Within r2SCAN+D3(BJ), Zr2SSe3 (Cm) is found to have a lattice parameter along the a axis of 13.84 Å, a b-axis length of 3.761 Å, a length of lattice vector c of 6.499 Å, a mass density of 5.020 g/cm3, a mean nearest-neighbour distance of 2.624 Å and a conventional unit-cell parameter β of 118.0 °.
A bismuth atom occupying a tellurium lattice site in 1T-platinum ditelluride (1 out of 18) was studied in r2SCAN+D3(BJ), where its lattice parameter along the a axis equals 4.045 Å, its length of lattice vector c equals 5.275 Å, its average of the 3 shortest interatomic distances from the doping site equals 2.786 Å and its relative change in mean atomic volume equals 0.312 %.
When ThPtSn (F-43m) is measured, a = 6.736 Å. Within r²SCAN, ThPtSn (F-43m) is found to have a lattice parameter along the a axis of 6.797 Å.
Within GGA-PBEsol, CuPt-ordered GaAlAs2 is found to have a lattice parameter along the a axis of 4.011 Å, a length of lattice vector c of 19.65 Å, a mass density of 4.486 g/cm3, a mean nearest-neighbour distance of 2.455 Å and an average distance from As to its 4 nearest neighbors of 2.456 Å.
Within r²SCAN, a lead atom occupying a boron lattice site (site 3 of 3) in GaB5As6 (Pmm2) (1 out of 10) is found to have a lattice parameter along the a axis of 3.551 Å, a b-axis length of 10.81 Å, a length of lattice vector c of 5.072 Å, an average of the 4 shortest interatomic distances from the doping site of 2.614 Å and a relative change in mean atomic volume of 8.011 %.
When Ni3Si (Pm-3m) is measured, a = 3.504 Å (Cu3Au type). Within GGA-PBEsol, β1-trinickel silicide is found to have a lattice parameter along the a axis of 3.462 Å.
A carbon atom occupying a nitrogen lattice site (next to 5 Ta and 1 W) in Ta3W2Cr3N4 (P4mm) (25% C doping) was studied in GGA-PBE, where its lattice parameter along the a axis equals 3.040 Å, its length of lattice vector c equals 14.99 Å, its average of the 6 shortest interatomic distances from the doping site equals 2.197 Å and its relative change in mean atomic volume equals 0.765 %.
In experiments on LiGaS2 (Pna21), a = 6.513, b = 7.863, c = 6.218 Å (orthorhombic Pna21, single crystal, X-ray diffraction, on the paper's own axes) and the density is 2.94 g/cm³ (calculated X-ray density). Within GGA-PBEsol, β-NaFeO2-type lithium thiogallate is found to have a lattice parameter along the a axis of 6.545 Å, a b-axis length of 7.894 Å, a length of lattice vector c of 6.245 Å, a mass density of 2.898 g/cm3, a mean nearest-neighbour distance of 2.321 Å and a closest atom–atom distance of 2.290 Å.